1. GaSb: GGA-PBE B$_0$ 45 GPa [measured: bulk modulus = 57.92 GPa]
2. AlIn$_2$Sc$_2$N$_5$ [Cm, #8]: GGA-PBEsol softest optical mode frequency at q = 0 (negative if unstable) 119.9 1/cm, direction-averaged optical dielectric constant 8.587, directionally averaged long-wavelength refractive index 2.930
3. AuIn2 [P-3m1]: AM05 D(E) averaged from about 0.2 eV below to about 0.2 eV above E$_F$ 0.348 states/eV per atom, mean Fermi speed 11.21 10⁵ m/s
4. CsCl-type SiRu, +0.8% biaxial strain in the (001) plane: GGA-PBEsol softest optical mode frequency at q = 0 (negative if unstable) 227.8 1/cm
5. cubic HfO$_2$, at 6 GPa: r²SCAN (remark: without LO-TO splitting) ω$_{max}$(Γ) 612 1/cm [measured: HfO2 (monoclinic, P21/c) at ambient pressure: highest zone-centre phonon = 774 cm⁻¹ (highest Raman-active mode, Raman spectroscopy)]
6. cuprite-type Ag$_2$O: HSE calculated E$_{gap}$ 1.09 eV [measured: band gap = 1.46 eV]
7. Si$_3$Ge$_2$Sn [P3m1, #156]: GFN1-xTB (tight binding) (remark: without LO-TO splitting) ω$_{max}$(Γ) 423 1/cm
8. GaB$_6$P$_7$ [R3m, #160]: GGA-PBEsol formation energy per atom -0.32 eV atom⁻¹
9. TiSc$_3$N$_4$ [Pm$\bar{3}$m, #221]: PET-MAD-S 1.6 (machine-learned potential) atomic volume 10.8 Å³/atom
10. BiScSb$_2$S$_6$, free-standing 2D crystal: WC (remark: doubtful) E$_{vac}$ − E$_{VBM}$ 6.20 eV
11. orthorhombic CrVO4 [Cmcm], -1% uniaxial strain along [001]: PBE+U maximum local spin moment 2.818 μ_B [measured: unstrained CrVO4 (Cmcm): ordered moment = 2.1 μB (powder, for Cr, 4.2 K, low-resolution neutron diffraction)]
12. Hf$_2$FeCuO$_6$ [R3, #146]: MACE-MPA-0 (machine-learned potential) modulus of rigidity (Hill average) 44.00 GPa, Young's modulus E in the Hill approximation 120.2 GPa, elastic tensor component C$_{11}$ 258.0 GPa, elastic tensor component C$_{12}$ 144.7 GPa, elastic tensor component C$_{13}$ 93.46 GPa, elastic tensor component C$_{33}$ 195.8 GPa
13. NdOBr [Cmme, #67]: PBE0 magnetic moment per atom 0.00 μB per atom
14. Cu$_3$FeMn$_3$O$_8$ [P$\bar{1}$, #2]: PBE+U a-axis lattice constant 5.652 angstrom, cell parameter along the b axis 5.836 angstrom, unit cell dimension c 6.386 angstrom
15. SnPbCsF$_5$ [Fmmm, #69]: DFT-LDA softest optical mode frequency at q = 0 (negative if unstable) -75.93 1/cm
16. Hf$_2$SrBaO$_6$ [P4/mmm, #123]: GGA-PBE electron effective mass 0.47 m_0
17. Al$_2$In$_2$Ca [Imm2, #44]: GGA-PBEsol D(E) averaged from about 0.2 eV below to about 0.2 eV above E$_F$ 0.293 states/eV per atom
18. Mo$_2$SSe$_2$Te [Pm, #6], -3% uniaxial strain along [010], other dimensions held: r²SCAN+D3(BJ) energy relative to the unstrained structure 11.87 meV/atom, applied uniaxial stress (σ > 0 for tension) -6.098 GPa
19. TaMoS3Te [P3m1]: PBE+D3(BJ) formation energy per atom -0.90 eV atom⁻¹
20. PdCa$_2$O$_2$Cl$_2$ [I4/mmm, #139]: GGA-PBEsol calculated density 4.117 g cm⁻³, mean NN distance 2.389 angstrom, a-axis lattice constant 3.969 angstrom, unit cell dimension c 14.82 angstrom, average Pd-site bond length (4 nearest neighbors) 1.985 angstrom
21. Bi$_2$Mg$_2$Ca [P$\bar{3}$m1, #164]: GW (G₀W₀@PBE) calculated direct band gap 1.109 eV
22. V$_3$TiO$_6$ [R3, #146], +0.5% biaxial strain in the (0001) plane: HSEsol maximum local spin moment 1.774 μ_B
23. SnHg2S3 [Immm]: PET-MAD-S 1.6 (machine-learned potential) formation energy per atom -0.23 eV atom⁻¹
24. Nb$_2$TaK$_3$O$_9$ [Cmmm, #65], -1% uniaxial strain along [010]: GGA-PBEsol d$_{max}$ from Nb to its first coordination shell 1.996 angstrom, ⟨ε$_⊥$⟩ 0.271 %